## TiTaC2 [I4_1/amd]
PBEsol results
lattice constant a: 4.370 Å
lattice parameter c: 8.752 Å
density: 10.05 g/cm³
mean nearest-neighbor separation: 2.173 Å

## NbAs [I4_1md], at 2.5 gigapascals
PBEsol results
lattice constant a: 3.427 Å
lattice parameter c: 11.53 Å
density: 8.237 g/cm³
mean nearest-neighbor separation: 2.592 Å
smallest first-neighbour distance of arsenic: 2.592 Å
d_max from As to its first coordination shell: 2.598 Å
experiment: NbAs (tetragonal, I41md) at ambient pressure: a = 3.454, c = 11.684 Å (powder, 300 K, synchrotron XRD), density 7.93 g/cm³